{"formula": "Au3AgCu2", "sg": "P4/mmm", "xc": "EAM (force field)", "bulk modulus B_0 [GPa]": 131}
{"formula": "CdSe", "sg": "R3m", "measured": "CdSe (P63mc): volume = 28.05 Å³/atom (diffraction)", "xc": "DFT-r2SCAN", "volume per atom [Å³/atom]": 28.9}
{"formula": "K2HOCl", "sg": "P21/m", "case": "uniaxial [001] strain of -1%", "xc": "HSE06+BSE", "E_b^exc of the direct-exciton ground state [eV]": 1.324, "spectral position of the lowest-energy bright exciton [eV]": 4.208, "n(589 nm) with excitonic effects": 1.683}
{"formula": "TiSi2C3", "sg": "P3m1", "case": "uniaxial [0001] strain of -3%", "xc": "DFT-PBEsol", "volume per atom [Å³/atom]": 11.0}